CsCuCrTe$_2$Se (space group P2$_1$/m, #11) by r2SCAN+rVV10 => calculated electronic band gap E$_g$ with SOC included 0.00 eV
GdPaRu$_2$ (space group P4/mmm, #123) by r2SCAN meta-GGA => calculated electronic band gap E$_g$ with SOC included 0.00 eV
Sc$_6$TaO$_{12}$ (space group R$\bar{3}$, #148) by r2SCAN meta-GGA => calculated electronic band gap E$_g$ with SOC included 0.00 eV
rock-salt tin selenide by HSE06 hybrid DFT => calculated electronic band gap E$_g$ with SOC included 0.20 eV; vs experiment: SnSe (orthorhombic (GeS-type, Pnma)): band gap = 0.99 eV (single crystal, 20 K, x-polarised optical absorption)
AuGeSiP$_3$ (space group Cm, #8) by HSE06 hybrid DFT => calculated electronic band gap E$_g$ with SOC included 0.00 eV
La$_2$Pt$_4$Sn$_3$Sb (space group P$\bar{4}$m2, #115) by r2SCAN meta-GGA => calculated electronic band gap E$_g$ with SOC included 0.00 eV
Hf2Ni2Ir4B (space group I4/mmm) by r2SCAN meta-GGA => calculated electronic band gap E$_g$ with SOC included 0.00 eV
MnPtZn (space group Imm2, #44) by r2SCAN meta-GGA => calculated electronic band gap E$_g$ with SOC included 0.00 eV
Sr$_3$AuGa (space group C2/m, #12) by r2SCAN meta-GGA => calculated electronic band gap E$_g$ with SOC included 0.00 eV
Pd5SbP (space group P4/mmm) by r2SCAN meta-GGA => calculated electronic band gap E$_g$ with SOC included 0.00 eV
IrCu5Ga2 (space group Pbam) by r2SCAN meta-GGA => calculated electronic band gap E$_g$ with SOC included 0.00 eV
CuSbAs$_2$ (space group I$\bar{4}$2d, #122) by HSE06 hybrid DFT => calculated electronic band gap E$_g$ with SOC included 0.00 eV
Hf2ZrNi2Pd2P4 (space group Pm) by HSE06 hybrid DFT => calculated electronic band gap E$_g$ with SOC included 0.00 eV
HfTi$_4$Ru (space group C2/m, #12) by r2SCAN meta-GGA => calculated electronic band gap E$_g$ with SOC included 0.00 eV
Hf$_5$Co$_6$Zn (space group Immm, #71) by r2SCAN meta-GGA => calculated electronic band gap E$_g$ with SOC included 0.00 eV
Rh$_4$AuZn$_5$ (space group P4/mmm, #123) by r2SCAN meta-GGA => calculated electronic band gap E$_g$ with SOC included 0.00 eV